DFT results

BLYP predicts that In2K3Br5 (space group I4/mmm) has a bulk modulus B0 of 17 GPa.

BEEF-vdW predicts that rock-salt SnSe (space group Fm-3m) (uniaxial strain ∥ [110]: +2.4%, transverse dimensions constant) has a strain energy per atom of 3.838 meV per atom and a σ (uniaxial, tension positive) of 1.753 GPa.

SevenNet-0 (machine-learned potential) predicts that CdZn5Ni4Pd2 (space group I4/mmm) has an average volume per atom of 13.5 Å^3/atom.

DFT-r2SCAN gives CuTiBa2N (space group P4/mmm) a D(E) averaged from about 0.2 eV below to about 0.2 eV above EF of 0.542 states/eV per atom.

rVV10 predicts that NbReS3Se (space group P3m1) has a ΔEf of -0.72 eV per atom.

r2SCAN+D3(BJ) gives TiPtTe4 (space group P-3m1) a D(E) averaged from about 0.2 eV below to about 0.2 eV above EF of 0.408 states/eV per atom.

DFT-r2SCAN gives GeSiCSn (space group Cc) (under an applied pressure of 10 GPa) an average volume per atom of 16.5 Å^3/atom.

rigid-ion Morse (force field) gives Sn2ZnMnO6 (space group R3) an elastic stiffness coefficient c44 of 44.22 GPa, a Poisson's ratio (Voigt–Reuss–Hill average) of 0.307, a longitudinal sound velocity vl (polycrystalline) of 5.853 km/s, a polycrystalline transverse sound velocity of 3.087 km/s and a θD from elastic constants of 453.0 K.

DFT (LDA) predicts that YCu3Si2 (space group Cmmm) (remark: doubtful: it includes the strain energy of another functional's geometry) has a ΔEf of -0.44 eV per atom.

DFT-HSE06 gives Al3TaW2 (space group Cmmm) (remark: without LO-TO splitting) an ω_max(Γ) of 346 cm^-1.

vdW-DF3-opt1 gives Ti2BiLiO6 (space group P4mm) (remark: doubtful: the cell is unstable against strain in DFT) an elastic stiffness coefficient c44 of 1.61 GPa and a Poisson's ratio (Voigt–Reuss–Hill average) of 0.390.

PET-OMat-S (machine-learned potential) predicts that GaMn2Ge (space group I4mm) has a ΔEf of -0.13 eV per atom.

r2SCAN+rVV10 predicts that RhZnF6 (space group R-3) ((0001)-plane biaxial strain: +0.8%) has a net magnetization of 0.12 μ_B/atom.

DFT-HSE06 predicts that LaPtSn (space group P-6m2) (-3.6% biaxial strain in the (11-20) plane) has a D(E) averaged from about 0.2 eV below to about 0.2 eV above EF of 0.283 states/eV per atom, a mean magnitude of the group velocity on the Fermi surface of 6.612 10⁵ m/s and a mean biaxial stress (tension positive) of -4.702 GPa.

DFT-PBEsol predicts that CaSrO2 (space group Pnma) has a me* of 0.41 mₑ.

DFT-PBEsol gives AlB2P3 (space group P3m1) (under an applied pressure of 2.5 GPa) an average volume per atom of 13.9 Å^3/atom.

DFT-HSE06 gives B2CSe (space group I-42d) a theoretical minimum direct energy gap of 1.589 eV and a directional harmonic mean hole mass ⟨1/mh*⟩⁻¹ of 0.333 mₑ.

rVV10 gives MnSrAs (space group P4/nmm) (remark: not the ground state) a crystal density of 5.019 g cm⁻³, an avg. NN distance rNN of 2.682 Å, an a-axis lattice constant of 3.926 Å, a cell parameter along the c axis of 9.336 Å and an avg. NN distance at the Sr site (12 neighbors) of 3.523 Å.

DFT-PBEsol predicts that TaLi3O4 (space group C2/m) ((001)-plane biaxial strain: -2%) has an average volume per atom of 9.0 Å^3/atom. In the lab, unstrained TaLi3O4 (C2/c) shows a volume of 9.39 Å³/atom (diffraction).

DFT-r2SCAN predicts that LiSbSe2 (space group R-3m) has a ΔEf of -0.71 eV per atom.

DFT-r2SCAN predicts that KRbSrZn2Se4 (space group Cm) has an average volume per atom of 29.2 Å^3/atom.

DFT-r2SCAN gives AuSrBaP (space group F-43m) a me* of 0.17 mₑ.

rVV10 predicts that Ti2ZrS3Se3 (space group P3m1) has a D(E) averaged from about 0.2 eV below to about 0.2 eV above EF of 0.271 states/eV per atom, a Voigt–Reuss–Hill shear modulus of 23.56 GPa, a VRH Young's modulus of 58.59 GPa, an elastic stiffness coefficient c11 of 111.7 GPa, an elastic stiffness coefficient c12 of 24.87 GPa and an elastic stiffness coefficient c13 of 14.48 GPa.

DFT-r2SCAN predicts that Al5N4As (space group I-4m2) has a D(E) averaged from about 0.2 eV below to about 0.2 eV above EF of 0.100 states/eV per atom.